Calculated properties

Q: What does HSE06 give for MnNi₄Pd [F-43m] (remark: doubtful)?
A: The DOS spin polarization near E_F is -47.79 %.

Q: What does r²SCAN+rVV10 give for Cd₂PbS₂Te [I-4m2]?
A: The heat of formation is -0.55 eV per atom.

Q: What does SevenNet-l3i5 (machine-learned potential) give for KNaNb₂O₆ [R3m]?
A: The heat of formation is -2.42 eV per atom.

Task: estimate the vdW-DF2 result for F₄Na₂O₂W [C2/m].
Answer: lowest q = 0 optical phonon frequency ν_opt (minus sign if imaginary) -95.81 cm-1

Q: What does HISS give for AgAl₃Zr₂ [R-3m]?
A: The lowest q = 0 optical phonon frequency ν_opt (minus sign if imaginary) is 120.5 cm-1.

Q: What does MACE-MPA-0 (machine-learned potential) give for CaO₂ [Cmcm]?
A: The cell volume per atom is 14.6 Å³ per atom.

Task: estimate the PBEsol result for BaSr2NiO4 [C2/c].
Answer: net magnetization 0.25 μB per atom

Task: estimate the r2SCAN result for N₂TaZn [P4/mmm].
Answer: ρ 11.11 g/cc, average nearest-neighbor distance ⟨d_NN⟩ 2.157 Å, a 3.084 Å, lattice constant c 4.314 Å and mean distance between the zinc site and the 6 closest atoms 2.173 Å

Q: What does LAK give for CMo₂Si [Pmm2]?
A: The average DOS within approximately ±0.2 eV of the Fermi level is 0.468 states/eV per atom and the Fermi-surface average of v_F is 3.986 10⁵ m/s.

Q: What does r²SCAN+D4 give for AgBeNaSe₄Si [I-4]?
A: The average electron effective mass is 0.19 mₑ.

Task: estimate the HSE06 result for BiNbO₅ [P4/n].
Answer: calculated electronic band gap 1.77 eV

Task: estimate the PET-OMat-S (machine-learned potential) result for Ge₃La₄Sn [Cm] (-3% equibiaxial strain in (010), other strain components zero).
Answer: lowest q = 0 optical phonon frequency ν_opt (minus sign if imaginary) 53.43 cm-1

Q: What does PBEsol give for HgSb2Se2Cl2 [C2/m] (+1.6% biaxial strain in the (001) plane)?
A: The cell volume per atom is 27.7 Å³ per atom.

Q: What does PBEsol+D3 give for H [Pa-3] (at 1 GPa)?
A: The lowest q = 0 optical phonon frequency ν_opt (minus sign if imaginary) is 176.8 cm-1.

Q: What does vdW-DF3-opt1 give for Al₂NP [P3m1] (under 2.5 GPa)?
A: The cell volume per atom is 14.9 Å³ per atom.

Q: What does PBEsol give for AgY2ScC [P4/mmm]?
A: The cell volume per atom is 21.0 Å³ per atom.

Task: estimate the HSE06 result for Pd3InSnSe2 [R-3m].
Answer: heat of formation -0.55 eV per atom

Q: What does revTPSS give for Al₂B₂GaN₅ [Imm2] (under 2 GPa)?
A: The calculated electronic band gap is 2.65 eV.

Task: estimate the rVV10 result for CaZnAsI [R-3m] (remark: without LO-TO splitting).
Answer: highest optical phonon frequency at Γ 238 cm-1

Task: estimate the AM05 result for CaCdK₂Sb₂ [P-4m2] (uniaxial [100] strain of +2.4%).
Answer: cell volume per atom 34.8 Å³ per atom

Q: What does r²SCAN+D4 give for Au2AlBSe4 [I-4]?
A: The lowest q = 0 optical phonon frequency ν_opt (minus sign if imaginary) is -28.97 cm-1.

Q: What does LAK give for 6H-SZn (remark: doubtful: it includes the strain energy of another functional's geometry)?
A: The heat of formation is -1.11 eV per atom.
In the lab, SZn (F-43m) shows a formation enthalpy of -206.1 kJ/mol.

Task: estimate the HSE06+D3(BJ) result for Nb₂PdS₄Te₂ [C2/m].
Answer: average DOS within approximately ±0.4 eV of the Fermi level 0.160 states/eV per atom

Task: estimate the HSE06 result for FeInRh₂ [R-3m] (remark: not the ground state).
Answer: average DOS within approximately ±0.4 eV of the Fermi level 0.346 states/eV per atom and highest spin magnetic moment among all atomic sites 3.788 Bohr magnetons